Calculated properties

NaMn3Br8 in C2/m / r²SCAN+U+rVV10 / magnetization M 1.2 μ_B/atom
Y3NiAl3Ge2 in P-62m / r²SCAN with the coupling to phonons / γ (r2SCAN, with SOC correction if any) 12.48 mJ/(mol K²)
LiScGe2O6 pyroxene / r2SCAN / D_calc 4.12 g cm⁻³ / E_compound − E_competing phases 2 meV atom⁻¹ / E_coh per atom 5.48 eV per atom
Ga2SbAs in I-42d / r²SCAN+rVV10 / modulus of elasticity in shear 41 GPa / Young's modulus E 101 GPa
CaMg14FeO16 in Pmmm / r²SCAN+U / maximum local magnetic moment 3.37 Bohr magnetons / net magnetization 0.00 T / energy by which FM order is favored over the best competing order -31 meV per magnetic atom
HfReSi in P-62m / r2SCAN / modulus of elasticity in shear 148 GPa / Young's modulus E 366 GPa
wadsleyite (magnesium orthosilicate) / r2SCAN / modulus of elasticity in shear 115 GPa / Young's modulus E 283 GPa [lab value: shear modulus = 114 GPa (Brillouin scattering); Mg2SiO4 (forsterite, Pnma): Young's modulus = 201.39 GPa]
SrCdZn2S4 in I-42m / r2SCAN / magnetization M 0.0 μ_B/atom
Mg3BiSb in P3m1 / r2SCAN / D_calc 4.96 g cm⁻³ / E_compound − E_competing phases 16 meV atom⁻¹ / E_coh per atom 2.40 eV per atom
HfGe in Pnma / r²SCAN+rVV10 / magnetization M 0.0 μ_B/atom
Os2NbGa in Fm-3m / r2SCAN / B_0 280 GPa
Ba3W2O9 in R-3c / derived from AMSET without the carriers' screening of phonons (r²SCAN's bands fitted to HSE06's, with spin-orbit coupling), and from the phonons' Boltzmann equation (r²SCAN) / maximum n-type thermoelectric figure of merit at 900 K (κ_L scaled from 300 K) 0.073
CdZnGe2P4 in I-4 / r2SCAN / D_calc 4.38 g cm⁻³ / E_compound − E_competing phases 12 meV atom⁻¹ / E_coh per atom 3.20 eV per atom
Hf2Mn in Fd-3m / r2SCAN / ΔE_f -0.1 eV per atom
K2TlGdI6 in P21/c / a learned potential, harmonic, on a structure that the potential relaxed and DFT didn't / frequency of the softest zone-centre optic mode with a machine-learning interatomic potential (negative when imaginary) 12 cm⁻¹ / maximum phonon frequency at Γ from a machine-learned interatomic potential (no NAC) 139 cm⁻¹ / lowest vibrational wavenumber among modes that double the unit cell (machine-learned force field, negative when imaginary) -9 cm⁻¹ / frequency of the most unstable phonon mode with a machine-learned interatomic potential (negative, or 0 if all modes are stable) -9 cm⁻¹ / phonon ω_max (MLIP) 154 cm⁻¹
cubic BaNbO3 / r²SCAN, with independent particles / extinction coefficient k of the film at 365 nm 0.08 / film RI at 365 nm 1.77
tetragonal bismuth oxybromide / rev-vdW-DF2 / theoretical E_g (direct) 2.29 eV [lab value: smallest direct gap = 3.0 eV (293 K, optical absorption)]
HfNF in P21/c / r2SCAN / volume 12 Å^3/atom
PmMg in Pm-3m / r2SCAN / lowest principal value of ρ_e-ph at 300 K from the r2SCAN functional 61.62 uOhm cm
BaIn2Te2S2 in Cccm / perturbation theory (r²SCAN) / AMSET input high-frequency relative permittivity 5.9
Cu2Te3 in C2/m, (20-1) surface / r2SCAN / workfunction 4.8 eV
CaNiIn2 in Cmcm / r²SCAN+rVV10 / B_0 67 GPa
β-lithium gallate / strained cells' stresses (r²SCAN) / longitudinal elastic constant c_l (input to AMSET) 163 GPa
Ruddlesden-Popper bilayer calcium ruthenate / r2SCAN / transparency bandwidth above the lowest plasmon energy 0.82 eV / width of the hyperbolic energy window 0.23 eV / C* (CIE L*C*h) 10 / color coordinate L* 51 / color coordinate a* -3 / CIE b* -9
K2MnCr2Se6 in C2/m / r2SCAN / D_calc 4.30 g cm⁻³ / E_compound − E_competing phases -13 meV atom⁻¹ / E_coh per atom 3.49 eV per atom
HfGeO4 in I41/a / r²SCAN+rVV10, without spin-orbit coupling, over all directions / electron effective mass 0.89 mₑ
Tl2PtCl6 in Fm-3m / r²SCAN+rVV10 / ΔE_f -1.0 eV per atom
zinc thiogallate in P-42m / HSE06 / theoretical E_g (direct) 3.17 eV
rutile rhodium dioxide, treated as non-magnetic / r2SCAN / volume 10 Å^3/atom
lithium zirconium nitride in P-3m1 / HSE06 / a-axis lattice thermal conductivity at 300 K (BTE, HSE06) 16.95 W m-1 K-1 / BTE-calculated LTC along the b axis at 300 K using HSE06 16.95 W m-1 K-1 / κ_L,c (300 K, BTE, HSE06) 8.36 W m-1 K-1 / mean free path above which phonons carry half of the heat at 300 K (Boltzmann transport, HSE06) 36.1 nm / orientation-averaged phonon thermal conductivity at 300 K excluding phonon-isotope scattering (BTE with the HSE06 hybrid functional) 14.48 W m-1 K-1 / HSE06-BTE ratio of four-phonon to total scattering for heat-conducting modes at T = 300 K 6.3 %
CaIn2 in P63/mmc, (0001) face / r2SCAN / surface energy σ 0.8 J/m²
La2O in R-3m / r²SCAN, for the best-conducting or the mean polarisation (remark: above a zero of ε1 at 3.19 eV that is too damped to count) / lowest plasmon excitation energy (polarization-averaged or polarized along the best-conducting direction) 7.70 eV